crystal	symmetry	functional	average volume per atom [A^3/atom]	measured
PbMg3SeTe3	P3m1	PBEsol	34.0	-
ordered Cd0.8Zn0.2Se0.4Te0.6	R3m	LDA	29.9	-
Sb2Te3	Fdd2	TPSS	34.5	Sb2Te3 (R-3m): volume 31.97 Å³/atom (302 K, diffraction)
BAs	Fm-3m	MS-PBEl	12.1	BAs (F-43m): volume 13.63 Å³/atom (diffraction)
Ni2Cd3	P-3m1	HSE06	17.5	-
WCu	P63/mmc	TM	14.9	-
stannite-type Cu2CdSnTe4	-	PBEsol	29.5	-
hexagonal ZrO	-	MACE-MPA-0 (machine-learned potential)	13.1	ZrO (Fm-3m): volume 12.33 Å³/atom (diffraction)